DFT results

In6GaP4As3 (Cm) by r2SCAN+D3(BJ) => computed widest gap near the Fermi level 0.443 eV, computed gap between filled and empty levels 0.443 eV
CaMg3O4 (Cmmm), Bi-for-Ca substitution (Bi_Ca), sublattice concentration 1/6 by revTPSS => computed widest gap near the Fermi level 2.854 eV, computed gap between filled and empty levels 0.332 eV
β-TeO3, Li-for-Te substitution (Li_Te), sublattice concentration 1/8 by r²SCAN => computed widest gap near the Fermi level 0.776 eV, computed gap between filled and empty levels 0.000 eV; vs observed: undoped TeO3 (VF3-type rhombohedral (phase I, beta-TeO3), R-3c): band gap = 3.25 eV (powder)
BaC2 (C2/c) by GGA-PBEsol => computed widest gap near the Fermi level 2.028 eV, computed gap between filled and empty levels 2.028 eV
Lu2Ge2O7 (C2/m), neutral Lu vacancy (V_Lu), supercell of 33 atoms by r²SCAN => computed widest gap near the Fermi level 3.416 eV, computed gap between filled and empty levels 0.000 eV
Ba2ZnSi2O7 (C2/c), Rb-for-Ba substitution (Rb_Ba), doped with 25% rubidium by PBEsol0 (remark: doubtful: the cell isn't fully relaxed) => computed widest gap near the Fermi level 4.818 eV, computed gap between filled and empty levels 1.675 eV, net spin moment of the cell 1 μB, largest spin moment on one atom 0.497 μB
Li2SnF6 (P4_2/mnm), neutral H at an interstitial site (H_i), supercell of 36 atoms by HSE => computed widest gap near the Fermi level 5.549 eV, computed gap between filled and empty levels 0.000 eV
K4Y2Sb2Se7I (Cm), far configuration by HSE => computed widest gap near the Fermi level 1.625 eV, computed gap between filled and empty levels 1.625 eV
La2ZrO5 (Cmcm) by HSE => computed widest gap near the Fermi level 5.129 eV, computed gap between filled and empty levels 5.129 eV
brownmillerite-type Ca2Al2O5, S-for-O substitution (S_O) (site 3 of 3), sublattice concentration 1/20 by HSE => computed widest gap near the Fermi level 5.371 eV, computed gap between filled and empty levels 5.371 eV
Na2TeO3 (P21/c) by r2SCAN+rVV10 => computed widest gap near the Fermi level 3.599 eV, computed gap between filled and empty levels 3.599 eV
K2ZrF6 (C2/c), Br-for-F substitution (Br_F) (5-fold site), sublattice concentration 1/24 by HSE => computed widest gap near the Fermi level 6.041 eV, computed gap between filled and empty levels 6.041 eV
high-pressure δ-V2O5, Co-for-vanadium substitution (Co_V), sublattice concentration 1/8 by AM05 => computed widest gap near the Fermi level 0.329 eV, computed gap between filled and empty levels 0.329 eV; vs observed: undoped V2O5 (Pmmn): band gap = 2.2 eV (indirect)
geikielite (MgTiO3) (R-3), Cu substituting for Ti, 1 in 14 by GGA-PBEsol => computed widest gap near the Fermi level 2.347 eV, computed gap between filled and empty levels 0.000 eV; vs observed: undoped MgTiO3 (geikielite, R-3): band gap = 3.7 eV
21R-SiC, Se-for-Si substitution (Se_Si) (site 1 of 7), doped with 3.57% selenium by GFN1-xTB (tight binding) (remark: doubtful) => computed widest gap near the Fermi level 0.587 eV; vs observed: undoped SiC (21R, R3m): band gap = 2.86 eV (exciton energy gap, at 4.2 or 6 K)
Cu2ZnSnS4 (Pmn2_1), O-for-S substitution (O_S) (site 3 of 3), sublattice concentration 1/16 by r2SCAN50 (remark: doubtful) => computed widest gap near the Fermi level 3.846 eV
Hf3ZrS7Se (P3m1) by LDA => computed widest gap near the Fermi level 0.401 eV, computed gap between filled and empty levels 0.401 eV
AgInSSe (I2_12_12_1) by B3LYP => computed widest gap near the Fermi level 1.407 eV, computed gap between filled and empty levels 1.407 eV
Ga3AlN4 (R3m), C-for-N substitution (C_N) (site 4 of 4), sublattice concentration 1/16 by HSE => computed widest gap near the Fermi level 2.480 eV, computed gap between filled and empty levels 0.000 eV, net spin moment of the cell 1 μB, largest spin moment on one atom 0.335 μB; vs observed: Al0.25Ga0.75N (alloy): optical gap = 4.2 eV (film, nanostructure, 10 K, approximate absorption edge, waveguide layer in GaN quantum dot heterostructure, photoluminescence excitation)
C2NH8Br (P2_1/m), Te-for-Br substitution (Te_Br), sublattice concentration 1/4 by DD-RSH-CAM (remark: doubtful) => computed widest gap near the Fermi level 3.267 eV
SrRhO6I (P312) by DD-RSH-CAM => computed widest gap near the Fermi level 5.064 eV, computed gap between filled and empty levels 5.064 eV
PdSe2 (P21/c), Te substituting for Se, 3.12% Te by HSE => computed widest gap near the Fermi level 1.099 eV, computed gap between filled and empty levels 1.099 eV; vs observed: undoped PdSe2 (layered pentagonal, Pbca): band gap = 0.5 eV (optical transmission and reflection)
GaAlSe3, neutral Al-on-Ga antisite in a sheet, 60-atom cell by HSE => computed widest gap near the Fermi level 2.977 eV, computed gap between filled and empty levels 2.977 eV
TaCl3Br (Immm), S-for-Br substitution (S_Br), sublattice concentration 1/8 by MS1 (remark: doubtful) => computed widest gap near the Fermi level 0.956 eV